Calculated properties

formula; symmetry; system; functional; remark; result; experiment
LaNaTe₂; Fd3̄m, cubic; -; GGA-PBE; -; total magnetic moment per atom 0.00 μB per atom; -
Mn₂ZnOF₄; Imm2, orthorhombic; -; r²SCAN+U; -; "max. atomic moment 4.28 Bohr magnetons; saturation magnetic polarisation Js 0.00 T; energy advantage of parallel spin alignment over the best alternative arrangement -14 meV per magnetic atom"; -
vacancy-ordered double perovskite rubidium hexachlorostannate(IV); -; -; DD-RSH-CAM with spin-orbit coupling; -; theoretical lowest direct band-to-band transition energy minus band gap in DD-RSH-CAM 0.00 eV; -
AgSeO3; Pnma; -; r²SCAN; -; "max. atomic moment 0.44 Bohr magnetons; saturation magnetic polarisation Js 0.17 T; energy advantage of parallel spin alignment over the best alternative arrangement 9 meV per magnetic atom"; -
Ag₁₇Ba₂; R3̄m, rhombohedral; -; r²SCAN+rVV10; -; "G 27 GPa; Young's modulus 73 GPa"; -
KCrTe2; R3m; -; r²SCAN; -; "max. atomic moment 3.25 Bohr magnetons; saturation magnetic polarisation Js 0.29 T; energy advantage of parallel spin alignment over the best alternative arrangement 0.0 meV per magnetic atom"; -
TcCrSbO₆; P4̄2₁m, tetragonal; -; r²SCAN+U; -; "D_calc 6.20 g/cc; E_hull (compound itself excluded from the hull) 14 meV per atom"; -
Cd₂TlCsCl₆; P6̄m2, hexagonal; -; r²SCAN; -; mean atomic volume 29.4 Å³/atom; -
LuKOF₂; P4/mmm, tetragonal; -; GGA-PBE; -; total magnetic moment per atom 0.00 μB per atom; -
TcOCl2·2H2O; I222; -; r²SCAN+rVV10; -; theoretical energy gap 0.00 eV; -
MnCs₂At₄; I4̄2m, tetragonal; -; r²SCAN+rVV10; the magnetic order is undecided; total magnetic moment per atom 0.71 μB per atom; -
HfPt₂Ge; P6₃/mmc, hexagonal; -; r²SCAN; -; "G 58 GPa; Young's modulus 159 GPa"; -
β-copper tetraiodomercurate; -; -; r²SCAN+rVV10; -; ΔHf -0.25 eV per atom; -
TlLiS; P2₁3, cubic; -; r²SCAN; -; total magnetic moment per atom 0.00 μB per atom; -
SnMnO₄; I4₁md, tetragonal; -; a Pourbaix diagram (r²SCAN+U, with tabulated energies of ions and oxides); -; "maximum fraction of atoms other than O and H dissolved or released as gas at pH 0 between 1.23 and 1.8 V 50 %; V(O-containing solid products)/V(parent) at maximum ΔG_pbx over 1.23 to 1.8 V, pH 0 0.6; worst-case Pourbaix instability (pH = 0, E = 1.23 to 1.8 V) 0.17 eV per atom"; -
Cs2Mo3As3; P-6m2; -; r²SCAN+rVV10; -; mean atomic volume 27.8 Å³/atom; -
CoAgF₅; C2/c, monoclinic; -; r²SCAN; -; "D_calc 4.60 g/cc; atomization energy per atom 3.52 eV per atom"; -
Fe₂LiF₆; C2, monoclinic; -; r²SCAN+U; -; ΔHf -2.70 eV per atom; -
KAcO2; I41/amd; -; the learned potential PET-MAD, at its own relaxed structure and not DFT's; -; "volume V from ML-potential-only geometry optimization 19.55 Å³/atom; formation energy E_f from a purely MLIP-based relaxation -2.717 eV per atom; energy relative to competing phases after MLIP-only relaxation 44 meV per atom"; -
AuRh₃Mn₄; I4/mmm, tetragonal; -; r²SCAN; -; total magnetic moment per atom 0.00 μB per atom; -
CuC₄N₃; Ima2, orthorhombic; -; r²SCAN+rVV10; -; total magnetic moment per atom 0.00 μB per atom; -
LiAlS₂ (lithium aluminum disulfide); Pmc2₁, orthorhombic; -; r²SCAN+rVV10; -; total magnetic moment per atom 0.00 μB per atom; -
Cd₄Au; P3̄m1, trigonal; -; r²SCAN; -; mean atomic volume 20.7 Å³/atom; -
SnCdTl₂Te₄; I4̄2m, tetragonal; -; HSEsol; -; "theoretical minimum direct energy gap 0.81 eV; theoretical band gap with SOC 0.58 eV; D_calc 7.50 g/cc; E_hull (compound itself excluded from the hull) -18 meV per atom"; -
MnAgO₂; C2/m, monoclinic; double counting: following, kelvin: 600; PBEsol+DMFT at 600 K, paramagnetic; -; "energy gap from paramagnetic DMFT 1.6 eV; largest long-lived local moment of the paramagnet along a single axis from dynamical mean-field theory 3.9 Bohr magnetons; largest instantaneous local magnetic moment along one axis from DMFT 3.97 Bohr magnetons"; MnAgO2 (C2/m): band gap 1.43 eV (powder, indirect optical transition)
Au₂BaP₄; Fddd, orthorhombic; -; r²SCAN; -; "D_calc 6.67 g/cc; E_hull (compound itself excluded from the hull) -40 meV per atom; atomization energy per atom 3.79 eV per atom"; -
Be₃Mn; P4/mmm, tetragonal; -; r²SCAN; -; "D_calc 3.93 g/cc; E_hull (compound itself excluded from the hull) 72 meV per atom; atomization energy per atom 3.77 eV per atom; DOS at EF 0.32 per eV per atom"; -
CsCO; I4/mmm, tetragonal; -; r²SCAN; -; ΔHf -0.94 eV per atom; -
KMnF₄ (potassium tetrafluoromanganate(III)); R3̄, rhombohedral; -; r²SCAN; -; mean atomic volume 15.1 Å³/atom; KMnF4 (P21/c): volume 14.23 Å³/atom (diffraction)
Li3EuMoN4; P-43m; -; r²SCAN; -; "max. atomic moment 6.25 Bohr magnetons; saturation magnetic polarisation Js 0.57 T; magnitude of the spin polarisation P at the Fermi energy 100 %; energy advantage of parallel spin alignment over the best alternative arrangement 17.9 meV per magnetic atom"; -
skutterudite Ru₄SrSb₁₂; -; -; r²SCAN; -; "D_calc 7.92 g/cc; E_hull (compound itself excluded from the hull) -17 meV per atom; atomization energy per atom 3.75 eV per atom; DOS at EF 0.43 per eV per atom"; -
Mn₆ZrP₄; P6̄m2, hexagonal; -; GGA-PBE; -; ΔHf -0.71 eV per atom; -